| Compound | Space group | Case | Functional | Remark | Result | experiment |
|---|---|---|---|---|---|---|
| MoSe2 with 50% MoTe2, doped with 10^15.3 cm⁻³ Nb, grown at 675 °C with anion share 0.6 and 10^−0.5 bar of hydrogen, annealed at 650 °C | - | - | VASP (PBEsol with hybrid band edges) | in holes, at the solubility limit | log₁₀(doping limit/cm⁻³) 20.90 | - |
| Ce:{Lu12}[Al8](Al6Ga6)O48 | - | - | PBEsol | - | cell constant of the host material (a) 11.908 Å | - |
| B2 TiCo | Pm-3m | - | r2SCAN | - | theoretical density 6.65 g/cm^3; energy relative to competing phases -78 meV per atom; cohesive energy 5.11 eV atom⁻¹; electronic density of states at the Fermi level N(EF) 0.58 per eV per atom | - |
| AcTlSi | Imma | - | r2SCAN | - | formation enthalpy -0.5 eV atom⁻¹ | - |
| BaAg4S3 | R-3c | - | r²SCAN+rVV10 | - | theoretical density 5.67 g/cm^3; energy relative to competing phases 65 meV per atom; cohesive energy 3.67 eV atom⁻¹ | - |
| Cs2S3 | Cmc21 | - | r²SCAN+rVV10 | - | formation enthalpy -1.0 eV atom⁻¹ | - |
| low-temperature monoclinic bismuth orthophosphate | - | - | r²SCAN+rVV10 | - | theoretical energy gap 4.4 eV | band gap = 4.49 eV (powder, diffuse reflectance) |
| BePdF4 | C2/c | - | r2SCAN | - | formation enthalpy -2.4 eV atom⁻¹ | - |
| CrB-type vanadium monoboride | - | - | r2SCAN | - | net magnetic moment μ 0.0 μB per atom | - |
| Hf2Bi | C2/m | spin-unpolarized | r²SCAN+rVV10 | - | mean atomic volume 23 Å³ per atom | - |
| SrSc5Ru4 | P4/nmm | - | r2SCAN | - | net magnetic moment μ 0.0 μB per atom | - |
| Sm2PtGe3 | Pmm2 | - | r2SCAN | 4f levels left out | theoretical energy gap 0.0 eV | - |